DFT results

According to MACE-MPA-0+D3(BJ) (machine-learned potential), tetragonal ordered BaZr₀.₅Ti₀.₅O₃ [P4/mmm, no. 123] has a volume per atom of 14.1 A^3/atom.

According to PBE0, hexagonal PbSe (lead selenide) [P6₃/mmc, no. 194] has a theoretical band gap of 2.33 eV. In the lab, PbSe (phase not stated) shows a band gap of 0.27 eV (300 K, direct, at L point).

According to MACE-MPA-0 (machine-learned potential), orthorhombic Ca2 La1 O6 Ta1 [Pmm2, no. 25] (under 2 GPa) has a volume per atom of 16.8 A^3/atom.

According to GGA-PBEsol, Sc2GaN3 [Immm] (+1.2% uniaxial strain along [100]) has a volume per atom of 10.8 A^3/atom.

According to SevenNet-l3i5 (machine-learned potential), tetragonal In3 P2 Sb1 [I-4m2, no. 119] (under 4.5 GPa) has a volume per atom of 27.4 A^3/atom.

According to GGA-PBE, fluorite-type cobalt disilicide [Fm-3m, no. 225] has a volume per atom of 12.8 A^3/atom. Experiment gives it a volume of 12.87 Å³/atom (diffraction).

At the r²SCAN level, orthorhombic O6 Pb1 Ru2 Sr1 [Imm2, no. 44] (remark: doubtful: it includes the strain energy of another functional's geometry) shows a formation energy of -1.64 eV per atom.

According to GGA-PBEsol, Na6SbAsO8 [P23] has an electron effective mass m* of 0.43 m0.

According to PET-OMAD-S (machine-learned potential), hexagonal Hf1 Mo1 N2 [P-6m2, no. 187] has a wavenumber of the lowest-lying optical phonon at the Brillouin zone centre (negative if imaginary) of 123.9 cm⁻¹.

At the GGA-PBE level, a sheet of WSTe (-1% biaxial strain in its plane) (remark: doubtful) shows an electron affinity χ of 3.01 eV.

According to MACE-MPA-0 (machine-learned potential), orthorhombic B1 C1 Ge3 Pt3 [Amm2, no. 38] has a formation energy of 0.34 eV per atom.

At the GGA-PBEsol level, rhombohedral Al2 N1 P1 [R3m, no. 160] (under uniaxial strain of +2% in the [1-100] direction) shows a mean strain normal to the load axis of -0.488 %.

According to r²SCAN, hexagonal C2 Si1 Ta1 [P6₃mc, no. 186] (biaxially strained by +2.25% in the (0001) plane) has a mean density of states in a window of roughly ±0.2 eV centred on EF of 0.315 states/eV per atom.

At the r²SCAN level, trigonal Al1 H1 Si1 Sr1 [P3m1, no. 156] (in the SrAlGeH lattice) shows an avg. NN distance rNN of 2.118 angstrom and a ⟨d⟩ from the Si site to its 3 NNs of 2.491 angstrom.

At the LDA level, hexagonal Mo2 N3 Zr1 [P6₃22, no. 182] (biaxially strained by -1.2% in the (11-20) plane) shows a unit cell dimension c of 5.636 angstrom, a calculated density of 8.803 g/cm3, an avg. NN distance rNN of 2.162 angstrom, a distance from molybdenum to the closest atom in its first coordination shell of 2.143 angstrom, a longest Mo bond length in the first coordination shell of 2.214 angstrom and an out-of-plane strain ε⊥ for the (11-20) orientation of 1.208 %.

At the PET-OMAD-S (machine-learned potential) level, NbMoN2 [R-3m] (remark: doubtful: it relaxed to a cell whose proportions differ from the given one's by over 8%) shows a volume per atom of 10.2 A^3/atom.

At the GGA-PBE level, SnSi5Ge6 [Pm] (+5.4% shear strain between [010] and [100]) shows a total energy per atom referenced to zero strain of 10.94 meV per atom and a τ of 2.801 GPa.

At the RPBE+D3 level, tetradymite-type Sb₂SeTe₂ (remark: doubtful: it includes the strain energy of another functional's geometry) shows a formation energy of -0.19 eV per atom.

At the GGA-PBE level, orthorhombic Ni1 Pt1 Si2 [Pmn2₁, no. 31] (under uniaxial strain of +0.75% in the [010] direction) shows a longest Ni bond length in the first coordination shell of 2.833 angstrom and a mean strain normal to the load axis of -0.274 %.

According to LDA, RbBr [Fm-3m] (on the lattice of KBr) has a hole effective mass mh* harmonically averaged over directions of 1.162 m0.

According to rigid-ion Morse (force field), orthorhombic Li2 O5 Sn2 [Ccc2, no. 37] has a wavenumber of the lowest-lying optical phonon at the Brillouin zone centre (negative if imaginary) of 57.21 cm⁻¹.

According to GGA-PBEsol, tetragonal Ge5 Sn1 [I-4m2, no. 119] (under uniaxial strain of +1.5% in the [001] direction) has a mean density of states in a window of roughly ±0.2 eV centred on EF of 0.051 states/eV per atom, a total energy per atom referenced to zero strain of 1.268 meV per atom and a uniaxial normal stress (compression negative) of 1.151 GPa.

At the MACE-MPA-0 (machine-learned potential) level, trigonal S1 Se1 Te1 Zn3 [P3m1, no. 156] (biaxially strained by -0.5% in the (0001) plane) shows a volume per atom of 24.3 A^3/atom.

At the PET-OMAD-S (machine-learned potential) level, monoclinic Al1 Ga1 O3 [Cm, no. 8] (-4.5% (001) biaxial strain, out-of-plane dimension fixed) shows a total energy per atom referenced to zero strain of 53.81 meV per atom and a mean in-plane stress (negative in compression) of -20.13 GPa.

According to GGA-PBEsol, NbSiC2 [P63mc] has a mean density of states in a window of roughly ±0.2 eV centred on EF of 0.436 states/eV per atom.

At the LDA level, orthorhombic Ba2 I2 O1 [Ibam, no. 72] shows a GH of 10.73 GPa, an aggregate Young's modulus Y (VRH) of 28.87 GPa, a Poisson's ratio (Hill) of 0.345, a polycrystalline longitudinal sound velocity of 2.879 km/s and an aggregate shear-wave velocity VS of 1.401 km/s.

According to GGA-PBEsol, orthorhombic O4 Sb1 Ta1 [Cmmm, no. 65] has a bulk modulus K of 162 GPa.

At the GFN1-xTB (tight binding) level, cubic ordered AgBr₀.₇₅Cl₀.₂₅ [Pm-3m, no. 221] shows a theoretical band gap of 1.65 eV.

At the GGA-PBEsol level, trigonal ordered CdSe₀.₅Te₀.₅ [P3m1, no. 156] (biaxially strained by +1.5% in the (0001) plane) shows a volume per atom of 31.4 A^3/atom.

At the r²SCAN level, hexagonal ordered Ta₀.₅Nb₀.₅Te₂ [P-6m2, no. 187] (biaxially strained by +2% in the (0001) plane) shows a mean density of states in a window of roughly ±0.2 eV centred on EF of 0.947 states/eV per atom.

At the r²SCAN level, monoclinic Fe1 Mo1 P1 Sb1 [Pm, no. 6] shows a total magnetic moment per atom of 0.44 μ_B/atom.

According to MACE-MPA-0 (machine-learned potential), orthorhombic N3 Ti2 Zr1 [Immm, no. 71] (biaxially strained by -3% in the (001) plane) has a volume per atom of 10.2 A^3/atom.